{"compound": "HfZrAg", "space_group": "P4/nmm", "method": "DFT (PBEsol)", "remark": "without LO-TO splitting", "highest optical phonon frequency at Γ [cm⁻¹]": 191}
{"compound": "RuGa₂", "space_group": "Fddd", "system": "-2% biaxial strain in the (100) plane", "method": "DFT (r2SCAN)", "remark": "without LO-TO splitting", "highest optical phonon frequency at Γ [cm⁻¹]": 313}
{"compound": "Ga2Al5As4Sb3", "space_group": "R3m", "method": "DFT (r2SCAN)", "remark": "without LO-TO splitting", "highest optical phonon frequency at Γ [cm⁻¹]": 376}
{"compound": "thortveitite-type Sc₂Ge₂O₇", "system": "-1.5% biaxial strain in the (100) plane", "method": "DFT (r2SCAN)", "remark": "without LO-TO splitting", "highest optical phonon frequency at Γ [cm⁻¹]": 1036}
{"compound": "SrCaAuAg", "space_group": "F-43m", "method": "hybrid DFT (HSE06)", "remark": "without LO-TO splitting", "highest optical phonon frequency at Γ [cm⁻¹]": 162}
{"compound": "AlHf₄N₄", "space_group": "I4/m", "method": "PET-OMat-S (machine-learned potential)", "remark": "without LO-TO splitting", "highest optical phonon frequency at Γ [cm⁻¹]": 536}
{"compound": "SbS", "space_group": "P-3m1", "method": "HSE06+D3(BJ)", "remark": "without LO-TO splitting", "highest optical phonon frequency at Γ [cm⁻¹]": 290}
{"compound": "PdSb₂", "space_group": "Pnnm", "method": "hybrid DFT (HSE06)", "remark": "without LO-TO splitting", "highest optical phonon frequency at Γ [cm⁻¹]": 210}
{"compound": "AgCuZnSiSe₄", "space_group": "I-4", "system": "-1% biaxial strain in the (100) plane", "method": "DFT (r2SCAN)", "remark": "without LO-TO splitting", "highest optical phonon frequency at Γ [cm⁻¹]": 400}
{"compound": "RaSnO₃", "space_group": "Pm-3m", "method": "PET-MAD-S 1.6 (machine-learned potential)", "remark": "without LO-TO splitting", "highest optical phonon frequency at Γ [cm⁻¹]": 532}
{"compound": "Pd₃In₂S₂", "space_group": "R-3m", "method": "PET-OMAD-S (machine-learned potential)", "remark": "without LO-TO splitting", "highest optical phonon frequency at Γ [cm⁻¹]": 351}
{"compound": "TaTiCo6", "space_group": "P4/mmm", "method": "DFT (PBEsol)", "remark": "without LO-TO splitting", "highest optical phonon frequency at Γ [cm⁻¹]": 286}
{"compound": "MoPt2-type VNi₂", "system": "-1.6% biaxial strain in the (001) plane", "method": "hybrid DFT (HSE06)", "remark": "without LO-TO splitting", "highest optical phonon frequency at Γ [cm⁻¹]": 296}
{"compound": "ZrNi₂Si₂", "space_group": "I4/mmm", "method": "HSE12s", "remark": "without LO-TO splitting", "highest optical phonon frequency at Γ [cm⁻¹]": 484}
{"compound": "Ba2SnPbO6", "space_group": "C2/m", "system": "+1% uniaxial strain along [100]", "method": "hybrid DFT (HSE06)", "remark": "without LO-TO splitting", "highest optical phonon frequency at Γ [cm⁻¹]": 712}
{"compound": "rock-salt PbTe", "system": "+3.6% uniaxial strain along [111], other dimensions held", "method": "SG4", "remark": "without LO-TO splitting", "highest optical phonon frequency at Γ [cm⁻¹]": 42, "measured": "unstrained PbTe (Fm-3m): highest zone-centre phonon 31.7 cm⁻¹ (a transverse optical mode, at 300 K)"}
{"compound": "MgPb₂I₆", "space_group": "C2/m", "system": "+3% uniaxial strain along [010], other dimensions held", "method": "rVV10", "remark": "without LO-TO splitting", "highest optical phonon frequency at Γ [cm⁻¹]": 195}
{"compound": "NaIrS2", "space_group": "P-3m1", "method": "DFT (PBEsol)", "remark": "without LO-TO splitting", "highest optical phonon frequency at Γ [cm⁻¹]": 344}
{"compound": "orthorhombic Sb2Se3", "space_group": "Pnma", "system": "+1% uniaxial strain along [001]", "method": "HSE06+D3", "remark": "without LO-TO splitting", "highest optical phonon frequency at Γ [cm⁻¹]": 242, "measured": "unstrained Sb2Se3 (orthorhombic Pbnm, Pnma): highest zone-centre phonon 213.3 cm⁻¹ (single crystal, Raman spectroscopy)"}
{"compound": "V₄WRu", "space_group": "Cmmm", "system": "-1% biaxial strain in the (001) plane", "method": "PET-MAD-S 1.6 (machine-learned potential)", "remark": "without LO-TO splitting", "highest optical phonon frequency at Γ [cm⁻¹]": 342}
{"compound": "Pb₂Sn₃HgSe₆", "space_group": "Cm", "system": "on the lattice of Pb2Sn3HgS6", "method": "DFT (r2SCAN)", "remark": "without LO-TO splitting", "highest optical phonon frequency at Γ [cm⁻¹]": 187}
{"compound": "ZrAuCuZn", "space_group": "F-43m", "method": "DFT (PBEsol)", "remark": "without LO-TO splitting", "highest optical phonon frequency at Γ [cm⁻¹]": 190}
{"compound": "CuAlSn₂O₆", "space_group": "R3", "system": "at 8 GPa", "method": "rigid-ion Morse (force field)", "remark": "without LO-TO splitting", "highest optical phonon frequency at Γ [cm⁻¹]": 858}
{"compound": "RbCrF₆", "space_group": "R-3", "system": "-2.4% biaxial strain in the (0001) plane", "method": "hybrid DFT (HSE06)", "remark": "without LO-TO splitting", "highest optical phonon frequency at Γ [cm⁻¹]": 685}
{"compound": "SrMnRhP₂", "space_group": "I-4m2", "method": "PET-OMat-S (machine-learned potential)", "remark": "without LO-TO splitting", "highest optical phonon frequency at Γ [cm⁻¹]": 376}
{"compound": "PdGe", "space_group": "P213", "system": "at 10 GPa", "method": "DFT (r2SCAN)", "remark": "without LO-TO splitting", "highest optical phonon frequency at Γ [cm⁻¹]": 202}
{"compound": "ZrSnO₄", "space_group": "I-4m2", "system": "+2.4% biaxial strain in the (001) plane", "method": "DFT (PBEsol)", "remark": "without LO-TO splitting", "highest optical phonon frequency at Γ [cm⁻¹]": 636}
{"compound": "AlSe", "space_group": "R-3m", "method": "PET-OMAD-S+D3(BJ) (machine-learned potential)", "remark": "without LO-TO splitting", "highest optical phonon frequency at Γ [cm⁻¹]": 456}
{"compound": "Ti₂CuC", "space_group": "P6₃/mmc", "method": "SevenNet-l3i5 (machine-learned potential)", "remark": "without LO-TO splitting", "highest optical phonon frequency at Γ [cm⁻¹]": 592}
{"compound": "LaPd₂Ga", "space_group": "R-3m", "method": "DFT (r2SCAN)", "remark": "without LO-TO splitting", "highest optical phonon frequency at Γ [cm⁻¹]": 191}
{"compound": "NiSi₂P₃", "space_group": "Imm2", "system": "+3% uniaxial strain along [100]", "method": "DFT (r2SCAN)", "remark": "without LO-TO splitting", "highest optical phonon frequency at Γ [cm⁻¹]": 509}
{"compound": "SnNb₂O₆", "space_group": "C2/c", "system": "-1.2% uniaxial strain along [100]", "method": "DFT (PBEsol)", "remark": "without LO-TO splitting", "highest optical phonon frequency at Γ [cm⁻¹]": 878}